Computed values

Q: What does PET-OMat-S (machine-learned potential) give for neutral N at an interstitial site in Mn5Si3-type Ta5Si3 (32-atom cell, Ta-rich)?
A: The defect formation enthalpy ΔHf is -2.8 eV.

Task: estimate the PBEsol result for the (100) surface of NaMgF3 (space group Pnma) (11.0 Å film).
Answer: ionization potential 8.1 eV

Task: estimate the LDA result for Ni2Cl3Br (space group No. 12) (remark: doubtful: the gap is so narrow that the bands may be inverted).
Answer: hole effective mass mh* harmonically averaged over directions 1.010 m₀

Task: estimate the PBE result for ZrSi2N4 (space group No. 122).
Answer: volumetric mass density 4.505 g/cc, average nearest-neighbor distance 1.799 Å, lattice parameter a 7.150 Å, c lattice constant 5.866 Å and average distance from Zr to its 4 nearest neighbors 2.135 Å

Task: estimate the rev-vdW-DF2 result for Sb substituting for Te (site 3 of 3) in WMoSeTe3 (space group P3m1) (1 in 12).
Answer: substitution energy E_sub 1.1 eV

Task: estimate the PBEsol result for a neutral Fe vacancy defect in FeNbSe4 (space group No. 187) (24-atom cell) (remark: doubtful).
Answer: DOS within ~0.4 eV of EF 0.625 states/eV per atom

Q: What does PBEsol give for a neutral Sb vacancy defect in BaPtSb (space group No. 187) (24-atom cell)?
A: The mean outward relaxation of the nearest neighbours around the defect is 0.161 Å and the displacement d_max of the most displaced host atom is 0.161 Å.

Measurements on Ti (P63/mmc) find a volume of 17.66 Å³/atom (diffraction).
Task: estimate the PBE result for hexagonal close-packed Ti.
Answer: average volume per atom 17 A^3/atom

Q: What does RPBE give for Si2CGe(11-20) surface (space group No. 160) (6.7 Å film)?
A: The WF is 4.3 eV.

Task: estimate the PET-OMAD-S (machine-learned potential) result for Pt3Se4Te2 (space group No. 12) (remark: doubtful: it relaxed to a cell whose proportions differ from the given one's by over 8%).
Answer: lowest q = 0 optical phonon frequency ν_opt (minus sign if imaginary) 58.30 1/cm

Task: estimate the PBEsol result for substitutional Cu on the Ni site in hexagonal NiS (8.33% Cu).
Answer: lattice parameter a 3.421 Å, c lattice constant 5.081 Å, avg. dopant–NN distance (8 neighbors) 2.438 Å and change in cell volume per atom 0.961 %

Q: What does PBE+D3(BJ) give for a sheet of W2MoS5Se (space group Cm) (2 layers)?
A: The average nearest-neighbor distance is 2.419 Å, the vertical distance between the top and bottom atoms is 9.430 Å and the mean layer spacing is 6.121 Å.